Q: What does hybrid DFT (HSE06) give for the (11-20) surface of In3PAs2 (P3m1) (6.4 Å film)?
A: The calculated band gap is 1.01 eV.
In the lab, bulk In3PAs2 (alloy, F-43m) shows a band gap of 0.7 eV (0 K, transmission edge and photoluminescence).

Task: estimate the mBJ result for InGaO3 (Cm).
Answer: calculated band gap 3.13 eV
In experiments on InGaO3 (β-Ga2O3 type, C2/m), the band gap is 3.3 eV (approximate).

Task: estimate the DFT (PBEsol) result for the (100) surface of Ge4Si (C2/m) (11.5 Å film, hydrogen-capped).
Answer: calculated band gap 0.92 eV
In experiments on bulk Ge0.8Si0.2 (alloy, Fd-3m), the band gap is 0.86 eV (single crystal).

Task: estimate the DFT (LDA) result for a sheet of PbTiCl6 (R3) (2 layers) (remark: doubtful: the cells may differ in a second way, such as a distortion that only some of them made, so their differences needn't come from the stated change).
Answer: calculated band gap 1.88 eV